First-principles data

We ran PBEsol on rhombohedral FeRuBi2O6 (R3) (-2% (0001) biaxial strain) and found that its theoretical band gap is 0.00 eV. We ran PBEsol on trigonal ZnCdO2 (P3m1) (+1.5% (0001) biaxial strain) and found that its volume is 14.1 Å³ per atom. We ran r2SCAN on Ba3FeTa2O9 (C2/m) and found that its net moment is 0.27 μB per atom. When a nanosheet of Sn2ZrHfS8 is calculated with PBEsol, the electron affinity is 5.30 eV. We ran PBE+U on orthorhombic Co2Ca4O7 (Cmce) and found that its volume is 12.9 Å³ per atom. We ran PBEsol on a sheet of In3GaTe2Se2 (-1% uniaxial strain in its plane, at right angles to a shortest lattice vector) (remark: doubtful) and found that its electron affinity is 4.35 eV. When rhombohedral GaBAs2 (R3m) is calculated with HSE06, the theoretical smallest direct gap is 1.084 eV. We ran PBE on rhombohedral SnCdFe3 (R3m) (-1.5% (0001) biaxial strain) and found that its density of states within about 0.2 eV of the Fermi level is 0.932 states/eV per atom, its spin polarisation near the Fermi level is -43.62 %, its largest spin moment on one atom is 2.251 μB, its energy relative to the unstrained cell is 5.351 meV/atom and its mean in-plane stress, positive in tension is -3.352 GPa. We ran LAK on tetragonal Cd4CI4 (I4/mmm) and found that its theoretical band gap is 0.00 eV. We ran PBE on orthorhombic MoTaN2 (Pmm2) and found that its lowest optical phonon at the zone centre (negative if imaginary) is 165.7 cm⁻¹. When cubic Sn3Na (Pm-3m) (uniaxial strain ε = -2.4% along [001]) is calculated with LDA, the density of states within about 0.2 eV of the Fermi level is 0.407 states/eV per atom and the uniaxial stress, positive in tension is -0.730 GPa. When Pb2SnTi3O9 (P4/mmm) is calculated with PBE, the hole mass (harmonic mean over directions) is 0.452 m_e. We ran PBEsol on monoclinic Pb5STe4 (C2/m) (remark: doubtful) and found that its mean electron mass is 0.12 electron masses. We ran HSE06@PBE on tetragonal Sn2Cs2Cl3Br3 (P-4m2) (uniaxial strain ε = +3.6% along [100]) and found that its theoretical band gap is 1.37 eV. When unstrained CsSnCl1.5Br1.5 (alloy, Pm-3m) is measured, the band gap is 2.26 eV (diffuse reflectance). When cubic ZrN (Fm-3m) (at the lattice parameters of TiN) is calculated with PBEsol, the elastic constant C44 is 130.9 GPa. We ran r2SCAN on cubic NiRuSi (F-43m) (remark: without LO-TO splitting) and found that its top optical phonon is 290 cm⁻¹.